Relaxed structures from a DFT study of interstitial Li in Sb2Se3 (Pnma)

They can include metastable forms and reference structures, such as a clean host or a free molecule. Learned potentials proposed many of the starting structures, and made any amorphous part.

A periodic cell (1 Li, 48 Sb and 72 Se atoms, charge +1), relaxed in r2SCAN+rVV10:
121
Lattice="0 11.9659 11.609 0 11.9659 -11.609 -12.0115 0 11.609" pbc="T T T"
Se -0.647 10.965 -7.267
Se -0.674 14.958 -7.258
Sb -1.777 8.961 -5.336
Sb -1.777 12.961 -5.34
Sb -6.348 10.957 -3.836
Se -2.517 6.978 -3.539
Se -2.538 10.957 -3.529
Se -2.532 14.959 -3.527
Se -8.526 10.964 -2.257
Sb -0.406 2.989 -2.063
Sb -0.365 10.948 -1.959
Sb -0.34 14.956 -1.978
Sb -0.365 18.963 -1.958
Sb -0.362 6.955 -1.931
Se -5.363 8.969 -1.49
Se -5.326 12.962 -1.518
Se -5.327 16.955 -1.517
Se -1.543 4.975 -0.616
Se -1.542 8.963 -0.599
Se -1.524 12.966 -0.616
Se -1.524 16.95 -0.615
Se -1.542 20.951 -0.598
Sb -7.721 12.935 -0.51
Sb -7.736 8.961 -0.423
Sb -4.263 6.976 0.444
Sb -4.253 10.952 0.434
Sb -4.136 14.965 0.408
Sb -4.254 18.976 0.436
Se -10.488 10.973 0.653
Se -6.648 6.98 1.5
Se -6.631 10.976 1.491
Se -6.513 14.956 1.454
Sb -11.686 12.936 2.04
Se -3.435 12.959 2.238
Se -3.434 16.962 2.238
Se -3.48 4.989 2.26
Se -3.474 8.971 2.254
Se -3.472 20.95 2.255
Li -8.768 14.961 2.394
Se -9.49 8.968 3.586
Se -9.529 12.932 3.618
Se -9.528 16.987 3.618
Sb -5.649 4.995 3.828
Sb -5.647 8.99 3.806
Sb -5.599 12.969 3.811
Sb -5.6 16.956 3.809
Sb -5.648 20.935 3.806
Se -0.647 6.987 4.341
Se -0.641 10.979 4.326
Se -0.638 14.958 4.318
Se -0.641 18.937 4.326
Se -4.47 2.994 5.186
Se -4.472 6.992 5.183
Se -4.453 10.969 5.18
Se -4.445 14.96 5.185
Se -4.454 18.95 5.179
Se -4.472 22.927 5.184
Sb -10.251 6.944 5.343
Sb -10.323 10.86 5.488
Sb -10.336 14.96 5.471
Sb -10.323 19.057 5.489
Sb -1.743 12.96 6.234
Sb -1.743 16.958 6.234
Sb -1.776 4.99 6.269
Sb -1.778 8.991 6.272
Se -7.535 0.992 6.429
Se -7.533 4.991 6.429
Se -7.543 8.985 6.435
Se -7.542 12.971 6.424
Se -7.542 16.943 6.423
Se -7.542 20.928 6.434
Se -11.379 4.983 7.311
Se -11.378 8.961 7.306
Se -11.396 12.954 7.33
Se -11.397 16.965 7.331
Sb -6.346 2.988 7.781
Sb -6.348 6.987 7.774
Sb -6.368 10.982 7.796
Sb -6.368 14.954 7.788
Sb -6.369 18.926 7.796
Se -2.569 14.959 8.046
Se -2.537 6.995 8.08
Se -2.517 10.973 8.07
Se -8.533 2.991 9.336
Se -8.525 6.982 9.354
Se -8.532 10.968 9.368
Se -8.539 14.956 9.357
Se -8.532 18.944 9.368
Sb -0.363 10.99 9.678
Se -5.363 8.981 10.119
Se -5.368 12.965 10.126
Se -5.367 16.951 10.125
Se -1.543 12.974 10.993
Sb -7.722 5.005 11.099
Sb -7.736 8.981 11.188
Sb -7.752 12.967 11.171
Sb -7.751 16.939 11.171
Sb -4.262 10.985 12.054
Sb -4.271 14.965 12.06
Se -10.536 2.994 12.25
Se -10.478 10.964 12.249
Se -10.473 14.959 12.244
Se -10.488 6.981 12.262
Se -10.477 18.956 12.25
Se -6.632 6.976 13.101
Se -6.647 10.972 13.109
Se -6.649 14.958 13.117
Sb -11.659 8.985 13.62
Sb -11.658 12.968 13.598
Sb -11.656 16.955 13.598
Sb -11.659 20.94 13.62
Sb -11.686 5.024 13.65
Se -3.482 12.967 13.869
Se -9.49 8.982 15.194
Se -9.479 12.977 15.162
Se -9.478 16.941 15.162
Sb -5.65 12.964 15.439
Sb -10.251 11.007 16.951
Sb -10.273 14.96 16.995
Se -11.38 8.991 18.915
Se -11.378 12.969 18.92

A periodic cell (1 Li, 48 Sb and 72 Se atoms, charge -1), relaxed in r2SCAN+rVV10:
121
Lattice="0 11.9659 11.609 0 11.9659 -11.609 -12.0115 0 11.609" pbc="T T T"
Sb -0.234 12.41 -10.128
Se -0.656 14.886 -7.288
Se -0.636 10.928 -7.115
Sb -1.678 12.813 -5.45
Sb -1.743 8.954 -5.323
Sb -6.276 10.954 -3.901
Se -2.524 14.956 -3.58
Se -2.555 6.924 -3.526
Se -2.557 10.946 -3.521
Se -8.469 10.933 -2.375
Li -3.24 17.022 -2.424
Sb -0.262 3.079 -2.063
Sb -0.337 7.016 -2.078
Sb -0.311 14.878 -2.134
Sb -0.222 18.873 -2.055
Sb -0.362 10.951 -2.029
Se -5.328 8.966 -1.563
Se -5.333 12.937 -1.56
Se -5.482 16.926 -1.479
Se -1.534 20.994 -0.822
Se -1.524 4.943 -0.651
Se -1.478 16.986 -0.656
Se -1.515 8.951 -0.617
Se -1.502 12.976 -0.637
Sb -7.716 8.934 -0.522
Sb -7.707 12.854 -0.503
Sb -4.254 6.994 0.376
Se -10.351 10.971 0.365
Sb -4.23 10.96 0.42
Sb -4.303 14.926 0.414
Sb -4.313 18.892 0.454
Se -6.655 6.987 1.413
Se -6.649 10.945 1.412
Se -6.706 14.909 1.44
Sb -0.151 21.401 1.461
Se -3.476 5.002 2.198
Se -3.514 8.969 2.229
Se -3.52 12.95 2.229
Se -3.486 16.902 2.218
Se -3.456 20.921 2.202
Se -9.579 9.033 3.439
Se -9.569 12.888 3.436
Se -9.482 16.86 3.477
Sb -5.631 4.995 3.796
Sb -5.685 8.949 3.843
Sb -5.699 12.935 3.843
Sb -5.66 16.931 3.796
Sb -5.654 20.923 3.76
Se -0.599 6.939 4.264
Se -0.599 10.978 4.256
Se -0.626 15.006 4.281
Se -0.677 18.979 4.342
Se -4.424 3.016 5.126
Se -4.469 10.944 5.149
Se -4.441 18.915 5.105
Se -4.425 22.943 5.108
Se -4.448 6.981 5.155
Sb -10.247 7.139 5.237
Sb -10.092 10.964 5.177
Sb -10.212 14.813 5.2
Se -4.465 14.91 5.151
Sb -10.203 18.84 5.254
Sb -1.646 4.883 6.121
Sb -1.666 8.98 6.053
Sb -1.74 13.079 6.192
Sb -1.705 17.022 6.188
Se -7.482 1.001 6.372
Se -7.527 4.973 6.39
Se -7.515 8.957 6.425
Se -7.498 12.938 6.431
Se -7.497 16.931 6.389
Se -7.474 20.921 6.361
Se -11.365 4.992 7.309
Se -11.335 16.933 7.288
Se -11.405 8.933 7.411
Se -11.398 12.966 7.398
Sb -6.318 3.006 7.743
Sb -6.291 18.914 7.729
Sb -6.41 6.956 7.84
Sb -6.34 10.936 7.811
Sb -6.323 14.935 7.792
Se -2.507 10.968 7.914
Se -2.442 7.061 7.988
Se -2.512 14.937 8.04
Se -8.518 2.942 9.275
Se -8.6 6.967 9.339
Se -8.523 10.946 9.348
Sb -0.259 10.964 9.261
Se -8.527 14.938 9.309
Se -8.484 18.928 9.261
Se -5.384 8.933 10.093
Se -5.361 12.958 10.073
Se -5.351 16.957 10.064
Se -1.544 12.893 10.786
Sb -7.741 12.982 11.132
Sb -7.782 16.994 11.124
Sb -8.002 4.792 11.182
Sb -7.757 8.93 11.151
Se -10.373 3.171 12.015
Sb -4.247 10.963 12.038
Sb -4.267 15.014 11.98
Se -10.395 18.823 12.041
Se -10.46 7.011 12.22
Se -10.45 10.971 12.231
Se -10.43 14.94 12.2
Se -6.625 10.964 13.095
Se -6.637 14.965 13.062
Se -6.666 6.962 13.156
Sb -11.661 4.936 13.366
Sb -11.566 17.032 13.44
Sb -11.648 12.991 13.515
Sb -11.658 8.987 13.564
Se -3.463 12.976 13.794
Se -9.459 8.948 15.122
Se -9.475 13.001 15.125
Se -9.455 17.045 15.116
Sb -5.63 12.974 15.401
Sb -10.218 10.984 16.902
Sb -10.243 15.056 16.892
Se -11.342 8.976 18.833
Se -11.352 12.973 18.851

A periodic cell (1 Li, 24 Sb and 36 Se atoms, charge +1), relaxed in r2SCAN+rVV10 with forces of up to 0.11 eV/Å left:
61
Lattice="0 0 -11.609 0 -11.9659 0 -12.0115 0 0" pbc="T T T"
Sb -4.244 -8.961 -11.159
Sb -4.252 -4.971 -11.234
Sb -4.256 -0.981 -11.169
Se -10.464 -9.054 -10.924
Se -10.467 -5.025 -10.947
Se -10.471 -0.997 -10.925
Se -6.654 -4.99 -10.17
Se -6.619 -8.885 -10.088
Se -6.626 -1.089 -10.093
Li -8.011 -10.975 -9.686
Sb -11.762 -10.997 -9.627
Sb -11.645 -7.014 -9.587
Sb -11.652 -3.017 -9.587
Se -3.438 -10.966 -9.362
Se -3.462 -6.964 -9.391
Se -3.467 -2.992 -9.398
Se -9.489 -6.993 -8.009
Se -9.496 -2.992 -8.013
Se -9.673 -10.975 -7.916
Sb -5.625 -6.936 -7.809
Sb -5.623 -2.986 -7.809
Sb -5.557 -10.938 -7.722
Se -0.651 -4.976 -7.269
Se -0.663 -8.942 -7.224
Se -0.666 -1.012 -7.226
Se -4.424 -8.906 -6.421
Se -4.419 -4.954 -6.438
Se -4.424 -0.992 -6.427
Sb -10.27 -4.994 -6.242
Sb -10.311 -8.911 -6.137
Sb -10.312 -1.076 -6.144
Sb -1.74 -10.943 -5.325
Sb -1.76 -6.94 -5.322
Sb -1.761 -2.985 -5.316
Se -7.478 -11.012 -5.25
Se -7.523 -7.004 -5.217
Se -7.527 -3.05 -5.219
Se -11.376 -10.966 -4.264
Se -11.381 -6.948 -4.27
Se -11.381 -3.018 -4.265
Sb -6.294 -8.99 -3.927
Sb -6.297 -1.045 -3.932
Sb -6.349 -5.015 -3.847
Se -2.507 -8.948 -3.52
Se -2.527 -4.968 -3.497
Se -2.515 -0.983 -3.521
Se -8.553 -8.944 -2.414
Se -8.559 -1.05 -2.417
Se -8.535 -4.999 -2.282
Sb -0.338 -8.93 -1.962
Sb -0.346 -0.963 -1.966
Sb -0.367 -4.947 -1.918
Se -5.322 -10.974 -1.622
Se -5.357 -6.998 -1.523
Se -5.359 -2.981 -1.519
Sb -7.787 -10.988 -0.877
Se -1.53 -10.919 -0.615
Se -1.525 -6.944 -0.572
Se -1.529 -2.934 -0.575
Sb -7.733 -6.978 -0.47
Sb -7.741 -3.03 -0.473

A periodic cell (1 Li, 48 Sb and 72 Se atoms, charge -1), relaxed in r2SCAN+rVV10:
121
Lattice="0 11.9659 11.609 0 11.9659 -11.609 -12.0115 0 11.609" pbc="T T T"
Se -0.63 10.999 -7.316
Se -0.643 15.023 -7.295
Sb -1.755 9.011 -5.316
Sb -1.762 13.095 -5.309
Sb -6.295 10.971 -3.907
Se -2.524 7.021 -3.52
Se -2.524 11.028 -3.546
Se -2.518 15.031 -3.518
Se -8.468 11.015 -2.248
Sb -0.352 11.017 -1.958
Sb -0.34 7.071 -1.944
Sb -0.351 14.987 -1.873
Sb -0.309 3.133 -1.684
Sb -0.114 19.027 -1.553
Se -5.365 8.987 -1.501
Se -5.367 12.993 -1.482
Se -5.362 16.988 -1.497
Se -1.578 5.167 -0.565
Se -1.545 9.047 -0.61
Se -1.561 12.979 -0.606
Sb -7.768 8.971 -0.482
Se -1.567 16.863 -0.519
Se -1.539 20.908 -0.495
Sb -7.744 13.012 -0.413
Sb -4.282 6.984 0.449
Sb -4.27 10.993 0.45
Sb -4.266 18.97 0.45
Sb -4.256 14.997 0.45
Se -10.381 10.964 0.892
Se -6.667 6.973 1.488
Se -6.649 10.987 1.5
Se -6.66 15.004 1.486
Sb -11.727 13.101 2.028
Se -3.485 5.013 2.272
Se -3.502 8.983 2.25
Se -3.503 12.992 2.258
Se -3.495 16.978 2.273
Se -3.501 20.957 2.279
Se -9.466 8.967 3.634
Se -9.489 13.023 3.558
Se -9.467 17.01 3.575
Sb -5.663 5.01 3.807
Sb -5.698 8.987 3.778
Sb -5.715 13.005 3.773
Sb -5.666 16.987 3.832
Sb -5.681 20.955 3.823
Se -0.635 7.011 4.277
Se -0.673 11.036 4.278
Se -0.662 14.992 4.327
Se -0.625 18.971 4.317
Se -4.559 10.997 5.119
Se -4.497 3.007 5.184
Se -4.496 7.009 5.168
Se -4.498 14.978 5.17
Se -4.487 18.975 5.194
Se -4.506 22.964 5.182
Sb -10.277 6.949 5.444
Sb -10.263 11.066 5.372
Sb -10.282 15.06 5.392
Sb -10.299 19.035 5.401
Sb -1.848 12.941 6.283
Se -7.544 4.995 6.442
Sb -1.755 5.155 6.351
Se -7.543 8.982 6.424
Sb -1.893 9.033 6.404
Se -7.55 12.974 6.417
Sb -1.792 16.883 6.371
Se -7.542 16.955 6.446
Se -7.566 1.005 6.451
Se -7.551 20.944 6.455
Se -11.385 5.023 7.313
Se -11.375 9.032 7.304
Se -11.37 13.011 7.28
Se -11.346 17.001 7.291
Sb -6.329 10.979 7.728
Sb -6.363 2.995 7.799
Sb -6.329 6.986 7.761
Sb -6.345 14.962 7.772
Sb -6.347 18.939 7.812
Se -2.694 11.003 8.029
Se -2.507 14.967 8.14
Se -2.45 7.052 8.165
Li -0.837 12.001 9.226
Se -8.52 7.008 9.336
Se -8.513 10.991 9.341
Se -8.533 3.016 9.369
Se -8.522 14.951 9.353
Se -8.537 18.948 9.358
Se -5.359 8.998 10.119
Se -5.353 12.975 10.135
Se -5.37 16.953 10.102
Sb -11.283 22.018 10.166
Sb -7.762 9.002 11.135
Sb -7.754 5.026 11.158
Sb -7.754 12.964 11.164
Se -1.552 13.266 11.216
Sb -7.745 16.927 11.17
Sb -4.276 10.982 12.049
Sb -4.251 14.933 12.065
Se -10.47 14.971 12.236
Se -10.474 3.085 12.285
Se -10.473 7.048 12.259
Se -10.473 11.023 12.25
Se -10.5 18.921 12.361
Se -6.651 7.008 13.105
Se -6.651 10.976 13.1
Se -6.669 14.964 13.125
Sb -11.637 9.047 13.649
Sb -11.708 16.88 13.648
Sb -11.661 5.119 13.711
Sb -11.656 12.981 13.667
Se -3.524 12.972 13.891
Sb -11.724 20.909 13.912
Se -9.484 9.038 15.189
Se -9.491 13.018 15.183
Se -9.506 16.96 15.2
Sb -5.709 13.013 15.425
Sb -10.351 11.008 17.045
Sb -10.301 14.969 16.989
Se -11.412 9.03 18.804
Se -11.443 12.97 18.901

A periodic cell (1 Li, 24 Sb and 36 Se atoms, charge -1), relaxed in r2SCAN+rVV10:
61
Lattice="0 0 -11.609 0 -11.9659 0 -12.0115 0 0" pbc="T T T"
Sb -4.152 -8.977 -11.196
Sb -4.12 -5.032 -11.065
Se -10.472 -9.032 -10.99
Se -10.478 -5.037 -10.985
Se -10.493 -1.052 -10.969
Sb -4.207 -0.986 -11.037
Se -6.569 -4.997 -10.176
Se -6.541 -8.971 -10.124
Se -6.625 -1.035 -10.108
Sb -11.857 -7.029 -9.876
Sb -11.724 -11.02 -9.689
Sb -11.733 -3.041 -9.645
Se -3.256 -7.016 -9.471
Se -3.436 -10.983 -9.311
Se -3.461 -3.016 -9.268
Li -5.142 -7.849 -8.218
Se -9.547 -10.992 -8.084
Se -9.662 -7.071 -8.107
Se -9.521 -3.016 -8.114
Sb -5.62 -11.016 -7.564
Sb -5.667 -3.015 -7.578
Se -0.707 -8.986 -7.282
Sb -6.936 -6.106 -7.28
Se -0.674 -4.985 -7.317
Se -0.666 -1.016 -7.325
Sb -10.218 -5.035 -6.376
Se -4.564 -5.039 -6.418
Sb -10.315 -9.05 -6.265
Sb -10.291 -1.032 -6.295
Se -4.41 -1.009 -6.31
Se -4.442 -9.162 -6.232
Sb -1.805 -10.915 -5.376
Sb -1.746 -6.947 -5.394
Sb -1.744 -2.976 -5.386
Se -7.573 -11.034 -5.182
Se -7.522 -3.017 -5.122
Se -7.678 -7.041 -4.906
Se -11.381 -11.006 -4.34
Se -11.383 -6.984 -4.337
Se -11.369 -2.985 -4.346
Sb -6.3 -9.116 -3.83
Sb -6.372 -1.035 -3.728
Sb -6.332 -4.93 -3.615
Se -2.438 -8.963 -3.542
Se -2.46 -4.968 -3.542
Se -2.511 -1.006 -3.533
Se -8.491 -9.039 -2.219
Se -8.534 -4.995 -2.174
Se -8.558 -1 -2.206
Sb -0.196 -8.997 -2.099
Sb -0.244 -4.914 -2.067
Sb -0.331 -0.987 -2.03
Se -5.385 -3.006 -1.569
Se -5.336 -11.037 -1.472
Se -5.297 -7.009 -1.507
Se -1.404 -6.971 -0.755
Se -1.471 -10.925 -0.667
Se -1.499 -2.977 -0.651
Sb -7.707 -11.029 -0.404
Sb -7.653 -7.062 -0.383
Sb -7.704 -3.019 -0.37

A periodic cell (1 Li, 48 Sb and 72 Se atoms, charge -1), relaxed in r2SCAN+rVV10:
121
Lattice="0 11.9659 11.609 0 11.9659 -11.609 -12.0115 0 11.609" pbc="T T T"
Se -0.645 10.963 -7.314
Se -0.675 14.946 -7.285
Sb -1.732 8.969 -5.386
Sb -1.78 12.988 -5.347
Sb -6.374 10.859 -3.728
Se -2.513 6.977 -3.564
Se -2.535 10.944 -3.544
Se -2.496 14.946 -3.528
Se -8.571 10.946 -2.252
Sb -0.306 2.963 -2.043
Sb -0.32 6.969 -2.04
Sb -0.36 10.948 -2.015
Sb -0.31 14.905 -2.002
Sb -0.338 18.937 -1.995
Se -5.392 8.973 -1.55
Se -5.362 12.912 -1.488
Se -5.377 16.956 -1.527
Se -1.455 4.972 -0.687
Se -1.514 8.95 -0.632
Se -1.518 12.95 -0.629
Se -1.507 16.921 -0.625
Se -1.534 20.91 -0.611
Sb -7.757 12.91 -0.453
Sb -7.735 8.922 -0.422
Sb -4.269 14.906 0.438
Sb -4.278 18.929 0.436
Sb -4.281 10.899 0.476
Sb -4.127 6.936 0.582
Se -10.485 10.95 0.645
Se -6.609 6.992 1.406
Se -6.673 10.956 1.478
Se -6.663 14.946 1.452
Sb -11.675 12.956 1.951
Se -3.321 4.986 2.215
Se -3.499 12.949 2.242
Se -3.501 16.936 2.23
Se -3.523 8.965 2.337
Se -3.482 20.911 2.262
Li -5.203 4.068 3.444
Se -9.488 8.964 3.545
Se -9.504 12.962 3.546
Se -9.507 16.931 3.539
Sb -5.663 16.943 3.824
Sb -5.654 20.874 3.82
Sb -5.657 12.994 3.864
Sb -5.718 9.014 4.095
Sb -6.818 5.964 4.348
Se -0.667 6.949 4.32
Se -0.663 10.926 4.325
Se -0.658 14.911 4.336
Se -0.649 18.934 4.303
Se -4.457 14.98 5.175
Se -4.471 18.9 5.185
Se -4.448 22.78 5.228
Sb -10.234 6.97 5.297
Se -4.501 7.046 5.255
Se -4.43 11.117 5.257
Sb -10.281 14.942 5.341
Sb -10.277 18.909 5.34
Se -4.462 2.717 5.37
Sb -10.285 10.975 5.369
Sb -1.748 4.971 6.226
Sb -1.768 8.944 6.273
Sb -1.758 12.928 6.254
Sb -1.749 16.927 6.259
Se -7.564 0.923 6.438
Se -7.564 12.988 6.419
Se -7.565 16.914 6.437
Se -7.508 9.036 6.502
Se -7.562 20.881 6.457
Se -7.643 4.98 6.677
Se -11.382 4.963 7.313
Se -11.363 8.983 7.28
Se -11.373 12.955 7.314
Se -11.388 16.938 7.291
Sb -6.271 2.859 7.714
Sb -6.35 11.052 7.821
Sb -6.39 14.95 7.837
Sb -6.403 18.898 7.83
Sb -6.323 7.077 8.025
Se -2.523 6.952 8.085
Se -2.533 10.937 8.086
Se -2.524 14.933 8.065
Se -8.514 2.948 9.329
Se -8.568 7.016 9.394
Se -8.53 10.994 9.387
Se -8.532 14.944 9.393
Se -8.54 18.892 9.397
Sb -0.36 10.934 9.643
Se -5.406 8.974 10.08
Se -5.356 12.956 10.144
Se -5.323 16.922 10.134
Se -1.52 12.953 10.981
Sb -7.769 4.909 11.12
Sb -7.756 9.003 11.231
Sb -7.735 12.967 11.177
Sb -7.667 16.934 11.277
Sb -4.229 11.05 12.146
Sb -4.174 15.014 12.074
Se -10.469 2.978 12.217
Se -10.468 6.969 12.231
Se -10.475 10.95 12.25
Se -10.466 14.928 12.261
Se -10.475 18.922 12.268
Se -6.657 6.957 13.086
Se -6.645 10.938 13.1
Se -6.57 14.969 13.122
Sb -11.682 4.974 13.546
Sb -11.75 16.936 13.48
Sb -11.687 8.959 13.552
Sb -11.67 12.945 13.612
Sb -11.687 20.934 13.638
Se -3.485 12.955 13.931
Se -9.509 8.943 15.153
Se -9.506 12.926 15.182
Se -9.578 16.879 15.166
Sb -5.667 12.839 15.641
Sb -10.282 10.912 16.963
Sb -10.292 14.889 17.011
Se -11.391 8.937 18.925
Se -11.376 12.909 18.912

A periodic cell (1 Li, 48 Sb and 72 Se atoms, charge -1), relaxed in r2SCAN+rVV10:
121
Lattice="0 11.9659 11.609 0 11.9659 -11.609 -12.0115 0 11.609" pbc="T T T"
Se -0.694 10.978 -7.364
Se -0.642 14.949 -7.292
Sb -1.719 8.938 -5.498
Sb -1.754 12.957 -5.32
Sb -6.354 10.798 -3.785
Se -2.553 6.977 -3.642
Se -2.537 10.957 -3.576
Se -2.51 14.967 -3.54
Se -8.481 10.857 -2.154
Sb -0.376 2.996 -2.024
Sb -0.429 6.973 -2.036
Sb -0.38 10.951 -2.024
Sb -0.332 14.952 -1.981
Sb -0.272 18.946 -1.86
Se -5.34 12.838 -1.397
Se -5.296 8.921 -1.305
Se -1.56 4.979 -0.637
Se -1.559 8.97 -0.637
Se -1.515 12.964 -0.623
Se -1.532 16.961 -0.618
Se -1.531 20.935 -0.619
Sb -7.741 12.94 -0.373
Sb -7.693 8.96 -0.303
Sb -4.266 14.947 0.372
Sb -4.317 18.949 0.351
Sb -4.229 10.952 0.497
Sb -4.168 6.98 0.647
Se -10.478 10.957 0.65
Se -6.677 15.03 1.366
Se -6.584 10.965 1.626
Se -6.55 6.976 1.723
Sb -11.622 12.969 1.966
Se -3.483 13.09 2.233
Se -3.539 16.992 2.166
Se -3.537 20.896 2.167
Se -3.365 4.956 2.392
Se -3.366 9.001 2.39
Se -9.461 12.978 3.544
Se -9.473 8.971 3.562
Se -9.489 16.95 3.558
Sb -5.63 13.067 3.834
Sb -5.671 17.001 3.762
Sb -5.669 20.907 3.765
Sb -5.594 4.934 3.875
Sb -5.591 9.035 3.874
Se -0.698 14.943 4.243
Se -0.841 18.943 4.171
Se -0.652 6.979 4.305
Se -0.642 10.97 4.307
Se -4.392 2.823 5.177
Se -4.397 11.141 5.174
Se -4.468 15.095 5.173
Se -4.533 18.947 5.174
Se -4.465 22.805 5.17
Se -4.566 6.984 5.343
Sb -10.289 10.959 5.33
Sb -10.235 6.978 5.4
Sb -10.275 14.957 5.363
Sb -10.28 18.947 5.36
Sb -1.712 16.978 6.109
Se -7.604 4.311 6.195
Sb -1.724 4.968 6.217
Sb -1.724 8.985 6.216
Se -7.605 9.621 6.207
Sb -1.749 12.967 6.286
Se -7.516 13.194 6.45
Se -7.594 17.017 6.466
Se -7.595 20.85 6.467
Sb -7.507 6.967 7.012
Se -11.367 4.993 7.255
Se -11.375 8.967 7.253
Se -11.375 12.963 7.328
Se -11.361 16.947 7.28
Sb -6.284 2.734 7.748
Sb -6.283 11.2 7.752
Sb -6.357 15.099 7.825
Sb -6.377 18.931 7.815
Se -2.403 6.977 8.044
Se -2.533 14.965 8.032
Se -2.508 10.958 8.072
Li -4.979 6.983 8.297
Se -8.486 2.822 9.324
Se -8.903 6.986 9.281
Se -8.486 11.128 9.328
Se -8.486 15.05 9.454
Se -8.468 18.939 9.496
Sb -0.33 10.969 9.619
Se -5.417 4.983 9.896
Se -5.413 8.974 9.903
Se -5.337 13.082 10.218
Se -5.298 16.999 10.302
Sb -7.777 4.973 10.974
Sb -7.779 8.964 10.969
Se -1.51 12.961 10.984
Sb -7.737 12.965 11.239
Sb -7.697 16.946 11.299
Sb -4.265 10.987 11.989
Sb -4.222 14.977 12.11
Se -10.452 3.01 12.21
Se -10.497 6.976 12.24
Se -10.456 10.948 12.209
Se -10.479 14.968 12.255
Se -10.495 18.944 12.279
Se -6.716 6.976 12.937
Se -6.67 10.895 12.989
Se -6.579 14.958 13.243
Sb -11.652 4.979 13.583
Sb -11.651 8.98 13.585
Sb -11.625 12.958 13.571
Sb -11.685 16.961 13.672
Sb -11.684 20.936 13.678
Se -3.476 12.839 13.848
Se -9.46 12.947 15.145
Se -9.485 8.97 15.163
Se -9.473 16.952 15.172
Sb -5.634 12.875 15.44
Sb -10.289 14.967 16.936
Sb -10.275 10.97 16.961
Se -7.52 12.706 18.064
Se -11.361 8.979 18.888
Se -11.371 12.958 18.939

A periodic cell (48 Sb and 72 Se atoms), relaxed in r2SCAN+rVV10:
120
Lattice="0 11.9659 11.609 0 11.9659 -11.609 -12.0115 0 11.609" pbc="T T T"
Se -0.631 10.973 -7.286
Se -0.639 14.957 -7.282
Sb -1.739 8.984 -5.35
Sb -1.746 12.98 -5.348
Sb -6.361 10.94 -3.809
Se -2.529 6.982 -3.546
Se -2.527 10.972 -3.541
Se -2.525 14.959 -3.539
Se -8.52 10.934 -2.217
Sb -0.358 2.986 -1.975
Sb -0.373 6.976 -1.975
Sb -0.361 10.968 -1.975
Sb -0.352 14.954 -1.973
Sb -0.35 18.944 -1.964
Se -5.361 12.946 -1.469
Se -5.387 16.953 -1.521
Se -5.34 8.967 -1.429
Se -1.538 4.983 -0.609
Se -1.538 8.978 -0.609
Se -1.535 12.966 -0.614
Se -1.536 16.953 -0.615
Se -1.537 20.941 -0.613
Sb -7.735 8.972 -0.406
Sb -7.743 12.958 -0.421
Sb -4.28 18.952 0.425
Sb -4.237 6.989 0.506
Sb -4.251 10.968 0.465
Sb -4.267 14.951 0.454
Se -10.47 10.972 0.641
Se -6.628 10.973 1.533
Se -6.655 14.967 1.491
Se -6.609 6.984 1.58
Sb -11.654 12.967 2.004
Se -3.492 16.966 2.244
Se -3.492 20.928 2.245
Se -3.452 4.968 2.298
Se -3.454 9.002 2.298
Se -3.472 13.002 2.27
Se -9.481 8.977 3.569
Se -9.484 12.968 3.568
Se -9.483 16.952 3.573
Sb -5.642 4.991 3.838
Sb -5.644 8.993 3.839
Sb -5.64 12.989 3.838
Sb -5.645 16.969 3.827
Sb -5.648 20.944 3.827
Se -0.64 6.98 4.341
Se -0.637 10.969 4.326
Se -0.634 14.955 4.322
Se -0.631 18.946 4.328
Se -4.468 2.966 5.206
Se -4.477 6.99 5.205
Se -4.468 11.012 5.208
Se -4.469 14.992 5.197
Se -4.473 18.954 5.196
Se -4.468 22.913 5.196
Sb -10.26 6.982 5.38
Sb -10.261 10.964 5.372
Sb -10.268 14.952 5.378
Sb -10.262 18.947 5.384
Sb -1.746 4.993 6.261
Sb -1.743 8.965 6.261
Sb -1.745 12.946 6.262
Sb -1.743 16.941 6.258
Se -7.535 4.955 6.447
Se -7.537 8.99 6.446
Se -7.553 0.949 6.452
Se -7.553 12.996 6.453
Se -7.551 16.959 6.455
Se -7.552 20.915 6.455
Se -11.37 4.987 7.307
Se -11.368 8.976 7.309
Se -11.375 12.966 7.314
Se -11.375 16.955 7.316
Sb -6.364 2.962 7.798
Sb -6.365 6.97 7.819
Sb -6.365 10.975 7.794
Sb -6.358 14.962 7.803
Sb -6.362 18.934 7.797
Se -2.521 6.981 8.074
Se -2.526 10.968 8.071
Se -2.526 14.955 8.068
Se -8.541 2.959 9.364
Se -8.557 6.977 9.351
Se -8.541 10.996 9.364
Se -8.518 14.984 9.395
Se -8.512 18.942 9.397
Sb -0.355 10.965 9.637
Se -5.386 8.973 10.09
Se -5.359 12.981 10.142
Se -5.338 16.963 10.179
Se -1.534 12.964 10.997
Sb -7.765 4.977 11.154
Sb -7.766 8.965 11.151
Sb -7.741 12.951 11.189
Sb -7.734 16.939 11.201
Sb -4.263 10.985 12.066
Sb -4.249 14.972 12.077
Se -10.478 2.992 12.245
Se -10.47 6.981 12.243
Se -10.478 10.967 12.244
Se -10.471 14.954 12.248
Se -10.459 18.948 12.248
Se -6.663 6.978 13.08
Se -6.652 10.956 13.101
Se -6.626 14.953 13.145
Sb -11.647 4.991 13.603
Sb -11.648 8.978 13.605
Sb -11.655 12.967 13.612
Sb -11.647 16.957 13.6
Sb -11.647 20.945 13.604
Se -3.47 12.93 13.88
Se -9.483 8.974 15.182
Se -9.485 12.96 15.175
Se -9.483 16.95 15.178
Sb -5.64 12.957 15.445
Sb -10.265 10.979 16.985
Sb -10.265 14.965 16.981
Se -11.373 8.974 18.925
Se -11.375 12.961 18.924
